GW (G0W0 from PBE) predicts that a two-dimensional (2D) nanosheet of Bi1 Ge1 Sb1 Te4 has a theoretical direct band gap of 0.905 eV.

DD-RSH-CAM predicts that C14H8S6 (space group P21/c) (at 3 GPa) has a theoretical direct band gap of 2.450 eV.

r²SCAN+D4 predicts that C4H3P3 (space group Pc) has a theoretical direct band gap of 1.996 eV.

Measurements on unstrained Ne (Fm-3m) find a band gap of 21.48 eV. TASK predicts that Ne (space group Im-3m) (+3% (001) biaxial strain) has a theoretical direct band gap of 17.62 eV.

DFT-HSE06 predicts that CsRbSn2O3 (space group R-3m) has a theoretical direct band gap of 1.832 eV and a directionally averaged hole effective mass (harmonic mean) of 0.272 m_e.

GW (G0W0 from PBEsol) gives Ga3 Sb1 Se4 Te2 (space group Cm) ([100] axis strained uniaxially by +1.6%) a theoretical direct band gap of 1.820 eV.

DFT-r2SCAN gives In2Al4As5Sb (space group P3m1) (+1% biaxial strain in the (0001) plane) a theoretical direct band gap of 0.842 eV.

PBEsol+D3 predicts that Al1 Ga1 In5 N7 (space group R3m) ([0001] axis strained uniaxially by -1%) has a theoretical direct band gap of 0.693 eV.

HISS predicts that RbPbCl3 (space group R-3c) has a theoretical direct band gap of 3.637 eV.

WC predicts that Li2SnF6 (space group R3) has a theoretical direct band gap of 5.443 eV.

DFT-HSE06 predicts that H4 O2 S1 Se1 Sn2 (space group Pc) has a theoretical direct band gap of 3.438 eV.

LAK predicts that Hf2 Se6 Te1 (space group P-31m) has a theoretical direct band gap of 1.914 eV.

HISS predicts that HfS2 (space group P42/nmc) has a theoretical direct band gap of 1.925 eV and a directionally averaged hole effective mass (harmonic mean) of 0.439 m_e.

revPBE0 predicts that Ca1 O6 Pb2 Ti1 (space group F-43m) (in the SrTiPb2O6 lattice) has a theoretical direct band gap of 4.189 eV.

When Cu2CdSnS4 (I-42m) is measured, the optical gap is 1.37 eV. r²SCANh predicts that stannite Cu2CdSnS4 (space group I-42m) has a theoretical direct band gap of 1.015 eV.

PBE0 gives Pb4 S3 Se2 Sn1 (space group I4/mmm) a theoretical direct band gap of 0.829 eV.

HSE06+D3(BJ) predicts that Hf1 S6 Sn2 (space group C2/m) (in the HfSn2Se6 lattice) has a theoretical direct band gap of 1.648 eV.

DFT-PBEsol gives a two-dimensional (2D) nanosheet of In1 Si1 Te3 a theoretical direct band gap of 0.892 eV.

DFT-PBEsol predicts that Ca2 Nb1 O6 Sc1 (space group Fm-3m) (in the Sr2ScNbO6 lattice) has a theoretical direct band gap of 2.715 eV.

HSE12s gives C2H12Ga2N2 (space group P2_1/c) a theoretical direct band gap of 6.142 eV.

DFT-PBEsol predicts that Ba2 Pb1 S4 Sr1 (space group P2/m) has a theoretical direct band gap of 2.370 eV.

DFT-HSE06 gives ordered Zn0.3Hg0.1Cd0.6S0.2Te0.8 (space group P1) a theoretical direct band gap of 1.314 eV.

HSE06+D3(BJ) gives SnPt4S10 (space group C2/m) (at 3 GPa) a theoretical direct band gap of 1.332 eV.

In the lab, C14H8S2 (P21/c) shows an optical gap of 3.25 eV (powder, absorption edge in diffuse reflectance). evGW0@r²SCAN predicts that C14H8S2 (space group P2_1/c) has a theoretical direct band gap of 4.621 eV.